Computed values

Crystal, Space group, Case, Method, Calculated band gap [eV], measured
cubic hafnia, "Fm-3m, no. 225", at a pressure of 3 GPa, DFT (r2SCAN), 4.4, "HfO2 (monoclinic, P21/c) at ambient pressure: band gap 5.7 eV"
TiNiSi, "F-43m, no. 216", -, hybrid DFT (HSE06), 1.0, -
zirconium nitride bromide, -, "freestanding sheet, at the lattice parameters of ZrNCl", PW91, 1.7, -
Sn2ZnCd3SSe5, "P3m1, no. 156", -, DFT-PBEsol, 0.4, -
GaAlAsSb, "R3m, no. 160", at the lattice parameters of GaAlPSb, DFT-PBE, 0.5, -
CrTaN2, "P4/mmm, no. 123", without spin polarization, TPSS, 0.0, -
La2S2Te, "I4/mmm, no. 139", at a pressure of 6 GPa, HSE06@PBE, 1.7, -
HZO, "P-4m2, no. 115", +1.2% uniaxial strain parallel to [001], HSE06@PBE, 6.3, -
manganese dioxide, "P4_2nm, no. 102", -, DFT-PBE, 0.4, "MnO2 (β): band gap 0.26 eV (thermal gap from intrinsic conduction, intrinsic conductivity vs temperature)"
KNaFeF4, "I4mm, no. 107", at a pressure of 12 GPa, vdW-DF2, 0.5, -
CdZnSe2, "P6_3mc, no. 186", ε_biax = -3% in the (0001) plane, HSE06@PBE, 1.5, "unstrained CdZnSe2 (alloy, F-43m): band gap 2.1 eV (experimental value quoted from Adachi's 2009 compilation)"
vanadium(III) oxychloride, -, freestanding sheet, DFT-PBE, 0.0, -
Rb2Au2I3Cl3, "Fmm2, no. 42", at the lattice parameters of Cs2Au2I3Cl3, BLYP+D3, 0.4, -
HfSnO4, P21, on the lattice of HfTiO4, DFT-PBE, 3.4, -
CuFeSeTe, Pmm2, +0.8% biaxial strain in the (001) plane, DFT (LDA), 0.0, -
ZrSnS2Se2, "P3m1, no. 156", -, GW (G0W0 from PBE), 1.1, -
SnSiO4, "P2, no. 3", -, hybrid DFT (HSE06), 4.0, -
Ba2ZrTiO6, "P4/mmm, no. 123", -, revPBE, 2.2, "Ba2ZrTiO6 (alloy, Pm-3m): band gap 3.3 eV (diffuse reflectance)"
Sn3SSe2, "Immm, no. 71", at the lattice parameters of Ge3SSe2, DFT (LDA), 0.0, -
cubic SrZrO3, Pm-3m, -, DFT-PBE, 3.3, -
InGaAs2, "Cm, no. 8", -, MS2, 0.3, "Ga0.5In0.5As (alloy): band gap 0.8 eV (polycrystal, 100 K, direct, n = 5e16 to 2.5e18 cm-3, photoconductivity)"
HfZrVRe3, "P6_3mc, no. 186", "(0001) plane strained biaxially by +3%, remaining dimensions unchanged", DFT-PBE, 0.0, -
Ga2BP3, P3m1, -, hybrid DFT (HSE06), 1.6, -
TiNbN2, P4/mmm, on the lattice of HfNbN2, DFT-PBE, 0.0, -